Simulation summary

PET-MAD-S 1.6 (machine-learned potential) run on ordered Hf0.5Ti0.5N (No. 187) finished: cell volume per atom = 10.5 Å3/atom
DFT-LDA run on alpha-Hf finished: cell volume per atom = 20.9 Å3/atom; vs experiment: volume 22.35 Å³/atom (diffraction)
rSCAN run on CuAu-ordered Ga0.5Al0.5N finished: cell volume per atom = 11.0 Å3/atom
optB88-vdW run on H1 Ta1 V1 (No. 8) finished: cell volume per atom = 11.4 Å3/atom
PET-OMAD-S (machine-learned potential) run on Li7 Nb1 O6 (No. 146) finished: cell volume per atom = 9.2 Å3/atom
PET-MAD-S 1.6+D3(BJ) (machine-learned potential) run on S4 Sn1 Ti1 (No. 164) finished: cell volume per atom = 21.1 Å3/atom
DFT-LDA run on ordered Cd0.5Hg0.5Se (No. 115), under 3 GPa pressure finished: cell volume per atom = 26.3 Å3/atom
r2SCAN meta-GGA run on Bi1 Ca1 Cd1 F1 (No. 129) finished: cell volume per atom = 22.8 Å3/atom
DFT (PBE) run on Ni2 Pd1 Pt1 Si4 (No. 6), (001)-plane biaxial strain: -1.2% finished: cell volume per atom = 13.5 Å3/atom
PET-MAD-S 1.6 (machine-learned potential) run on ordered BaHf0.5Zr0.5Te3 (No. 164) finished: cell volume per atom = 34.7 Å3/atom
SevenNet-0 (machine-learned potential) run on Ba1 Fe1 H6 Mg1 (No. 216) finished: cell volume per atom = 10.8 Å3/atom
Stillinger-Weber (force field) run on Hg6 Se1 Te6 Zn1 (No. 160) finished: cell volume per atom = 32.0 Å3/atom
EAM (force field) run on body-centered cubic Ta, under uniaxial strain of +0.8% in the [110] direction finished: cell volume per atom = 18.1 Å3/atom; vs experiment: unstrained Ta (Im-3m): volume 18.06 Å³/atom (diffraction)
rigid-ion Morse (force field) run on orthorhombic perovskite BaTiO3 (remark: doubtful) finished: cell volume per atom = 12.8 Å3/atom; vs experiment: volume 12.85 Å³/atom (diffraction)
PET-OMAD-S (machine-learned potential) run on ordered Ge0.25Si0.75 (No. 25), under 1 GPa pressure finished: cell volume per atom = 20.4 Å3/atom
MACE-MPA-0 (machine-learned potential) run on YAlO3 (Imma), +2% biaxial strain in the (001) plane finished: cell volume per atom = 10.7 Å3/atom; vs experiment: unstrained YAlO3 (P63/mmc): volume 12.34 Å³/atom (diffraction)